Calculations on WTiSi₃C₅ in P3m1 (uniaxially strained by -2.4% along [112̄0]) with r²SCAN+D3(BJ)-ATM+SOC yield an average volume per atom of 11.2 Å^3/atom.

Calculations on Sc₃VP₄ in P3m1 with GGA-PBEsol yield an average volume per atom of 16.9 Å^3/atom.

Calculations on Li₂HgSiSe₄ in I4̄ with r²SCAN50 yield an average volume per atom of 23.7 Å^3/atom.

With GGA-PBEsol, we obtain for NaSe in P1̄ an average volume per atom of 27.1 Å^3/atom.

With PBEsol+D3, we obtain for Ga₂AlBP₄ in I4̄2m an average volume per atom of 17.7 Å^3/atom.

With r²SCAN+rVV10, we obtain for spinel Ni₂GeO₄ (under an applied pressure of 16 GPa) an average volume per atom of 9.2 Å^3/atom.

In experiments on GeI2 (P-6m2), the volume is 32.94 Å³/atom (diffraction). Calculations on GeI₂ in R3̄m with r²SCAN+rVV10 yield an average volume per atom of 35.7 Å^3/atom.

With r²SCAN-L, we obtain for AuIrS₂ in R3̄m (uniaxially strained by -2% along [0001]) an average volume per atom of 19.5 Å^3/atom.

With PET-OMat-S (machine-learned potential), we obtain for Sr₂Pt₂Al in Immm an average volume per atom of 24.3 Å^3/atom.

With HSE06 hybrid DFT, we obtain for Ti5Ru3 in P4/mmm an average volume per atom of 14.8 Å^3/atom.

Calculations on Sc₂Pd₂Zn in C2/m with HSE06 hybrid DFT yield an average volume per atom of 18.2 Å^3/atom.

Calculations on Ca₄SiGeO₈ in F222 with MACE-MPA-0 (machine-learned potential) yield an average volume per atom of 14.1 Å^3/atom.

With SevenNet-l3i5 (machine-learned potential), we obtain for Ge₃Si₇ in Imm2 an average volume per atom of 21.4 Å^3/atom.

With r2SCAN meta-GGA, we obtain for CaZrCo₂ in P4/mmm an average volume per atom of 18.0 Å^3/atom.

Experimentally, unstrained AlN (P63mc) has a volume of 10.43 Å³/atom (diffraction). Calculations on AlN (uniaxially strained by +0.5% along [0001]) with PBEsol+D3(BJ) yield an average volume per atom of 10.4 Å^3/atom.

With r2SCAN meta-GGA, we obtain for Sr₃VAsO₈ in R3m an average volume per atom of 14.0 Å^3/atom.